- Nb3W (Fm-3m, cubic): PET-OMAD-S (machine-learned potential) V/N 17 Å³/atom
- NaInSe2 (R-3m), -3.6% biaxial strain in the (0001) plane: PBEsol a-axis lattice constant 3.826 Å, unit cell dimension c 21.40 Å, ρ_calc 5.430 g cm⁻³, mean NN distance 2.782 Å, minimum first-shell distance around Na 2.965 Å, longest Na–neighbour distance in the first coordination sphere 2.965 Å [expt.: unstrained NaInSe2 (R-3m): a = 3.972, c = 20.89 Å (powder, X-ray diffraction)]